| formula | symmetry | case | theory | calculated energy band gap [eV] | observed |
|---|---|---|---|---|---|
| MgZnCl4 | C2/m | (100) plane strained biaxially by -0.8% | PBE+D3(BJ) | 4.44 | - |
| Pb2CdCl6 | I4/mmm | - | HSE06@PBE | 3.28 | - |
| Ca2RuH6 | Fm-3m | - | GW (G₀W₀@PBE) | 3.86 | - |
| Zn2SSe | Amm2 | - | HSE03 | 0.42 | - |
| InAlPAs | R3m | (0001) plane strained biaxially by -1% | PBE0@PBE | 2.15 | - |
| hexagonal boron nitride | - | external pressure of 3 GPa | DFT-PBEsol | 3.10 | BN (hexagonal, P63/mmc) at ambient pressure: band gap 6.4 eV (approximate) |
| HfZr2TiO8 | Cmmm | - | DFT-HSE06 | 4.11 | - |
| MoS2 | - | sheet, +3% uniaxial strain along a shortest lattice vector, other dimensions held | DFT-HSE06 | 2.07 | - |
| CrVN2 | I4mm | - | DFT-PBEsol | 0.00 | - |
| Ga2SeTe2 | - | sheet, on the lattice of Sb2SeTe2 | MS2 | 0.00 | - |
| pyrite-type ruthenium dioxide | - | - | DFT-r2SCAN | 0.00 | RuO2 (phase not stated): band gap 0 eV (metallic, no gap) |
| LaGaCuS4 | I4mm | external pressure of 15 GPa | DFT-PBEsol | 0.00 | - |
| CdI2-type hafnium disulfide | - | - | DFT (LDA) | 0.69 | band gap 2.02 eV (300 K, transmittance and thermoreflectance) |
| zinc selenide (ZnSe) | F-43m | constrained to the ZnS lattice | GW (G₀W₀@PBE) | 3.15 | unstrained ZnSe (phase not stated): band gap 2.82 eV (direct (Γ), extrapolated to 0 K) |
| In6AlAs4Sb3 | R3m | (0001) plane strained biaxially by -1% | DFT-PBE | 0.00 | - |
| Zr2TiC3 | Immm | constrained to the Nb2TiC3 lattice | PBE+rVV10L | 0.00 | - |